Simulation summary

With DFT-r2SCAN, we obtain for TiMoGeB<sub>2</sub> in #156 a volume of 11.5 Å^3/atom.
With r2SCAN+rVV10, we obtain for YScCF<sub>2</sub> in #156 a crystal density of 4.64 g cm⁻³, an energy above the convex hull of competing phases of 62 meV/atom and an atomisation energy per atom of 6.31 eV atom⁻¹.
With DFT-r2SCAN, we obtain for TaO<sub>2</sub>I in #63 an electron effective mass for density of states calculations of 1.24 m0, a smallest principal value of the conduction-band effective mass tensor of 0.27 m0, an energy of the next band above the CBM at the same k-point, relative to the CBM of 0.38 eV, a valence-band DOS effective mass of 1.69 m0, a hole effective mass in the lightest direction of 0.44 m0 and a maximum eigenvalue of the hole effective-mass tensor of 2.14 m0.
Calculations on CsSiH3 in P21/m with r2SCAN+rVV10 yield a volume of 20.4 Å^3/atom.
Calculations on LiPdAl<sub>2</sub> in #225 with DFT-PBEsol yield a smallest principal value of the phonon-limited resistivity tensor at room temperature of 5.84 uOhm cm, a resistivity anisotropy ρ<sub>max</sub>/ρ<sub>min</sub> of 1.00, a ρ<sub>ph</sub>(77 K) from Ziman's resistivity formula of 0.71 uOhm cm, a phonon-limited temperature coefficient of resistivity α (300 K) of 0.39 % per K, a Drude transport lifetime τ<sub>tr</sub> at room temperature of 16.5 fs and a DFT-PBEsol intraband plasma frequency of 7.13 eV.
With DFT-HSE06, we obtain for Sm<sub>2</sub>O<sub>2</sub>Se in #164 (remark: 4f levels left out) a computed direct band gap of 3.53 eV.
With r2SCAN+rVV10, we obtain for (H<sub>3</sub>O)H<sub>2</sub>OF in #12 a volume of 7.4 Å^3/atom.
With r2SCAN+rVV10, we obtain for K5NaO2Cl2 in Amm2 a wavenumber of the lowest optical phonon at the Γ point of 32 cm^-1 and a highest phonon frequency at Γ with the non-analytical term correction of 430 cm^-1.
Calculations on Cs<sub>2</sub>LiYF<sub>6</sub> in #225 with DFT-HSE06 yield a computed VBM–CBM gap of 9.65 eV.
Calculations on KCuZnS2 in I-4m2 with r2SCAN+rVV10 yield a formation energy of -0.91 eV atom⁻¹.
With DFT-r2SCAN, we obtain for Hg2GeS4 in Pmn21 a formation energy of -0.30 eV atom⁻¹.
Calculations on Ra3Ba in Pm-3m with DFT-r2SCAN yield a total magnetic moment per atom of 0.00 μ_B/atom.
With Boltzmann equation in PET-MAD, on a structure that the potential relaxed and DFT didn't, we obtain for Li<sub>3</sub>SrCuN<sub>2</sub> in #47 (temperature: 300) a relative coherence contribution to the lattice thermal conductivity at room temperature (BTE, machine-learned potential) of 6 %, a relative weight of the four-phonon channel in the scattering of phonons that carry heat, from MLIP-based Boltzmann transport at room temperature of 9 % and a Λ<sub>50</sub> at room temperature (phonon BTE, MLIP) of 13.5 nm.
With DFT-r2SCAN, we obtain for Ti<sub>2</sub>SeS<sub>2</sub> in #2 a total magnetic moment per atom of 0.00 μ_B/atom.
With r2SCAN, from the optical spectrum, we obtain for Cs<sub>2</sub>Hg<sub>3</sub>PbBi<sub>4</sub> in #115 a plasma frequency of the conduction electrons of 2.44 eV.
In experiments on Zr3Sn (Pm-3n), the volume is 22.31 Å³/atom (diffraction). Calculations on A15 Zr<sub>3</sub>Sn in #223 with DFT-r2SCAN yield a volume of 22.4 Å^3/atom.